Within r2SCAN+D4, hexagonal MgZn$_{2}$O$_{3}$ (space group #186) is found to have a calculated smallest direct gap of 1.882 eV. In the lab, MgZn2O3 (alloy, P63mc) shows a band gap of 3.99 eV (film, optical transmission).
Within DD-RSH-CAM+SOC, corundum-type In2O3 (space group R-3c) (+1.5% biaxial strain in the (11-20) plane) is found to have a calculated smallest direct gap of 3.618 eV. Measurements on unstrained In2O3 (bixbyite, Ia-3) find a band gap of 2.9 eV.
Within HSE06, rhombohedral CdAlSbS (space group #160) is found to have a calculated smallest direct gap of 1.038 eV.
Within HSE06, hexagonal NaAlPH (space group #186) (under 2.5 GPa pressure) is found to have a calculated smallest direct gap of 3.864 eV.